PW91 run on rock-salt MgSe (space group Fm-3m), (001) surface, 10.9 Å film (remark: doubtful: it includes the strain energy of another functional's geometry) finished: surface energy = 0.3 J/m2
PET-OMAD-S (machine-learned potential) run on pyrite-type OsSe2 finished: volume = 17 Å³/atom; vs experiment: volume 17.52 Å³/atom (diffraction)
DFT (LDA) run on scandium indium nitride (Sc4InN5) (space group C2/m, no. 12), (100) slab, d_slab = 4.6 Å finished: work function = 3.9 eV
DFT-PBEsol run on Ge3Si3N8 (space group Pm, no. 6), neutral N vacancy defect (site 4 of 8), relative to the pure elements, supercell of 28 atoms (remark: doubtful) finished: defect formation energy = 2.7 eV
PET-MAD-S 1.6 (machine-learned potential) run on Y2Ca2CAs2 (space group P-6m2, no. 187), neutral H in an interstitial position, relative to the pure elements, supercell of 28 atoms finished: defect formation energy = -0.9 eV
DFT-r2SCAN run on ThSiS (space group I4/mmm, no. 139), neutral Si vacancy defect, 30 atoms per supercell finished: mean outward shift of the defect site's first shell of neighbours = 0.064 Å, largest shift of a host atom = 0.162 Å
PBE+D3(BJ) run on niobium tungsten oxide (NbWO4) (space group P-6m2, no. 187), Bi replacing Nb, 1 out of 4 finished: mean distance from the doped site to its 6 nearest neighbours = 2.584 Å, change in volume per atom = 11.26 %
DFT-PBEsol run on orthorhombic Cu2GeSe3, (010) slab, d_slab = 5.9 Å (remark: doubtful: it includes the strain energy of another functional's geometry) finished: surface energy = 0.3 J/m2